Simulation summary

r²SCAN gives CsCl-type thallium(I) iodide a V/N of 38.2 Å³/atom. Measurements on it find a volume of 36.99 Å³/atom (diffraction).